[r²SCAN+rVV10] tetragonal Ga5MoSc2 in I4mm: density of states within about 0.2 eV of the Fermi level = 0.398 states/eV per atom
[DFT-LDA] tetragonal InZn3Zr4 in P4/mmm: density of states within about 0.2 eV of the Fermi level = 0.734 states/eV per atom
[DFT (PBEsol)] rhombohedral B5PAsSb3 in R3m, +1.5% biaxial strain parallel to (10-10), zero out-of-plane strain: calculated smallest direct gap = 0.869 eV
[LAK] ZrAlC in P4/nmm: calculated band gap = 0.00 eV
[DFT-LDA] Co3InC in Pm-3m: volume = 10.5 Å³ per atom
[DFT (PBEsol)] tetragonal Mo5W2Nb in I4/mmm: elastic constant C33 = 486.4 GPa, elastic constant C44 = 97.10 GPa, Poisson's ratio (Hill average) = 0.318, longitudinal speed of sound in a polycrystal = 5.902 km/s, transverse speed of sound in a polycrystal = 3.052 km/s, elastic Debye temperature = 406.7 K
[DFT (r2SCAN)] orthorhombic IrCo3Ti4La2 in Amm2: density of states within about 0.4 eV of the Fermi level = 0.862 states/eV per atom, highest zone-centre vibration of the computed cell = 310.0 cm⁻¹, energy of mixing from LaTi2Ir2 and LaTi2Co2 in the I4/mmm structure = -0.156 meV/atom
[OFR2] tetragonal WSi in P4/nmm, under uniaxial strain of -1% in the [100] direction: density of states within about 0.2 eV of the Fermi level = 0.238 states/eV per atom, mean Fermi velocity = 4.812 10⁵ m/s, energy relative to the unstrained cell = 1.278 meV/atom, uniaxial stress, positive in tension = -2.970 GPa
[DFT (PBEsol)] MgLa2InN in P4/mmm: energy of formation = -0.78 eV per atom
[MACE-MPA-0 (machine-learned potential)] rhombohedral ZnMgBa6O8 in R32: energy of formation = -2.45 eV per atom
[DFT (PBEsol)] tetragonal Al4Ti2Sc in I4/mmm: energy of formation = -0.41 eV per atom
[DFT (PBEsol)] tetragonal LaOBr in P4/nmm, at p = 0.5 GPa: volume = 20.5 Å³ per atom [experiment: LaOBr (P4/nmm) at ambient pressure: volume = 21.07 Å³/atom (diffraction)]
[rVV10] monoclinic BiAlSe in P2_1/m, under uniaxial strain of +2.4% in the [010] direction, other dimensions fixed: energy relative to the unstrained cell = 3.432 meV/atom, uniaxial stress, positive in tension = 1.456 GPa
[rVV10] monoclinic CoFI in P2_1/m: volume = 20.6 Å³ per atom
[hybrid DFT (HSE06)] orthorhombic TiNbSi2 in Amm2: lowest optical phonon at the zone centre (negative if imaginary) = 173.4 cm⁻¹
[GFN1-xTB (tight binding)] zinc-blende InP in F-43m, ε_biax = -2.25% in the (110) plane: volume = 26.0 Å³ per atom [experiment: unstrained InP (F-43m): volume = 25.41 Å³/atom (diffraction)]
[DFT (r2SCAN)] Be2TeO in P-4m2 (remark: doubtful: the cell and its end members may not have kept one structure): energy of mixing from BeTe and BeO in the F-43m structure = 757.0 meV/atom
[DFT (r2SCAN)] tetragonal CrTa3 in P4/mmm, ε_biax = +1% in the (100) plane (remark: without LO-TO splitting): top optical phonon = 256 cm⁻¹
[DFT-LDA] AgCuSb in F-43m, -3% biaxial strain in the (001) plane: density of states within about 0.2 eV of the Fermi level = 0.344 states/eV per atom, mean Fermi velocity = 9.561 10⁵ m/s
[hybrid DFT (HSE06)] cubic Ru2HfGe in Fm-3m: calculated smallest direct gap = 0.584 eV
[DFT (PBEsol)] Cd2OSe in Pnma: energy of formation = -0.72 eV per atom
[hybrid DFT (HSE06)] orthorhombic CoNb2Ti in Imm2, lattice parameters set to TiMo2Co values: mean Fermi velocity = 3.471 10⁵ m/s
[OFR2] RuIrAu2 in I-4m2: energy of formation = 0.41 eV per atom
[rVV10] orthorhombic VClBr3 in Pmn2_1, at p = 2 GPa: lowest optical phonon at the zone centre (negative if imaginary) = 34.52 cm⁻¹